Computed values

With r2SCAN+D3(BJ), we obtain for black P [Cmce] (+1.5% [100]/[001] shear strain) a lowest optical phonon at the zone centre (negative if imaginary) of 134.5 cm⁻¹.
Calculations on Lu<sub>3</sub>ScB<sub>8</sub> [P6/mmm] (under biaxial strain of +2% in the (11-20) plane) with r2SCAN+SOC yield a density of states within about 0.4 eV of the Fermi level of 0.272 states/eV per atom, an energy relative to the unstrained cell of 12.40 meV/atom and a mean in-plane stress, positive in tension of 8.751 GPa.
Calculations on Sc<sub>3</sub>AlO<sub>6</sub> [P-3m1] with r2SCAN yield a mean electron mass of 0.77 electron masses.
Experiment gives Ti3Al (P63/mmc) a volume of 16.72 Å³/atom (300 K, diffraction). With MEAM (force field), we obtain for Ti<sub>3</sub>Al [Pmmn] a volume of 17.0 Å³ per atom.